H12CuSnN2O6 (space group P-1, triclinic), -1.5% biaxial strain parallel to (100); r²SCAN+D3(BJ); volume per atom: 7.3 A^3/atom; vs measured: unstrained H12CuSnN2O6 (P-1): volume 7.88 Å³/atom (diffraction)